Calculated properties

- Al2BP3 (P3m1), +2% uniaxial strain along [0001]: DFT (r2SCAN) a-axis lattice constant 3.638 Å, lattice parameter c 9.306 Å, mass density 2.455 g cm⁻³, average nearest-neighbor distance 2.182 Å, d_min(B–first shell) 1.992 Å, longest B bond length in the first coordination shell 2.195 Å
- ZrTaNb2 (No. 225): DFT (r2SCAN) a-axis lattice constant 6.728 Å, mass density 9.989 g cm⁻³, average nearest-neighbor distance 2.913 Å
- Ba2YAg5S6 (C2/m), -0.5% biaxial strain in the (010) plane: DFT-PBEsol a-axis lattice constant 13.63 Å, b lattice parameter 4.152 Å, lattice parameter c 10.91 Å, mass density 5.908 g cm⁻³, average nearest-neighbor distance 2.588 Å, d_min(S–first shell) 2.368 Å; vs experiment: Ba2YAg5S6 (C2/m): a = 14.02, b = 4.18, c = 11.28 Å (295 K, Weissenberg X-ray photography, on the paper's own axes)
- TiTaAl2 (No. 10): DFT-PBEsol a-axis lattice constant 5.009 Å, b lattice parameter 2.824 Å, lattice parameter c 5.045 Å, mass density 7.094 g cm⁻³, average nearest-neighbor distance 2.814 Å, β (conventional cell) 111.9 °
- N2S3O (No. 9): r2SCAN+D3(BJ) a-axis lattice constant 7.630 Å, b lattice parameter 9.074 Å, lattice parameter c 7.116 Å, mass density 2.117 g cm⁻³, average nearest-neighbor distance 1.548 Å, β (conventional cell) 116.8 °; vs experiment: a = 7.617, b = 9.23, c = 7.05 Å (93 K, X-ray diffraction, on the paper's own axes)
- MnV2 (I41/amd): DFT (r2SCAN) (remark: doubtful) a-axis lattice constant 4.887 Å, lattice parameter c 6.916 Å, mass density 6.308 g cm⁻³, average nearest-neighbor distance 2.584 Å, mean interatomic distance between manganese and its 16 nearest neighbouring atoms 2.898 Å
- AgAlSe2 (P42/m): hybrid DFT (HSE06) a-axis lattice constant 6.524 Å, lattice parameter c 6.159 Å, mass density 3.709 g cm⁻³, average nearest-neighbor distance 2.436 Å; vs experiment: AgAlSe2 (chalcopyrite, I-42d): density = 5.07 g/cm³ (X-ray)
- delafossite PdCoO2 (R-3m), +1% uniaxial strain along [0001]: DFT (r2SCAN) a-axis lattice constant 2.818 Å, lattice parameter c 17.93 Å, mass density 7.974 g cm⁻³, average nearest-neighbor distance 1.925 Å, d_min(Pd–first shell) 2.016 Å, longest Pd bond length in the first coordination shell 2.016 Å; vs experiment: unstrained PdCoO2 (delafossite 3R, R-3m): a = 2.831, c = 17.746 Å (hexagonal setting, powder X-ray diffraction)
- CaAl2C2 (P-3m1), at 8 GPa: DFT (r2SCAN) a-axis lattice constant 3.404 Å, lattice parameter c 6.123 Å, mass density 3.190 g cm⁻³, average nearest-neighbor distance 2.145 Å, d_min(C–first shell) 2.022 Å, longest C bond length in the first coordination shell 2.133 Å
- silicon disulfide (SiS2) (No. 14): r2SCAN+D3(BJ) a-axis lattice constant 6.193 Å, b lattice parameter 7.799 Å, lattice parameter c 5.840 Å, mass density 2.237 g cm⁻³, average nearest-neighbor distance 2.128 Å, β (conventional cell) 104.0 °; vs experiment: SiS2 (Ibam): density = 2020 kg/m³ (298 K)
- B19 VPt (No. 51): DFT-PBEsol a-axis lattice constant 4.351 Å, b lattice parameter 2.670 Å, lattice parameter c 4.746 Å, mass density 14.82 g cm⁻³, average nearest-neighbor distance 2.650 Å; vs experiment: a = 4.42 Å (on the paper's own axes)
- Mg2Cd2STe3 (No. 8), under 0.5 GPa: DFT (r2SCAN) a-axis lattice constant 14.80 Å, b lattice parameter 4.451 Å, lattice parameter c 7.702 Å, mass density 4.580 g cm⁻³, average nearest-neighbor distance 2.650 Å, d_min(Mg–first shell) 2.529 Å